When undoped GaP0.5As0.5 (alloy, F-43m) is measured, the band gap is 2.0 eV (300 K). DFT (PBEsol) predicts that a neutral arsenic vacancy in CuPt-ordered GaP<sub>0.5</sub>As<sub>0.5</sub> (28-atom supercell) has a calculated widest band gap in the vicinity of the Fermi level of 0.957 eV and a calculated energy separation between the highest filled and lowest empty states of 0.000 eV.
revPBE+D3(BJ) predicts that Ca<sub>3</sub>Hg<sub>3</sub>AsP<sub>2</sub> [P-6] has a calculated VBM–CBM gap of 0.00 eV.
As measured, CuI (F-43m) has an ionisation energy of 5.2 eV. DFT (PBEsol) predicts that the (110) surface of gamma-CuI [F-43m] (18.9 Å film) has a VBM depth below vacuum of 4.65 eV.
DFT (PBEsol) predicts that CdZnSeTe(11-20) [R3m] (t<sub>film</sub> = 6.4 Å) has a calculated VBM–CBM gap of 1.56 eV.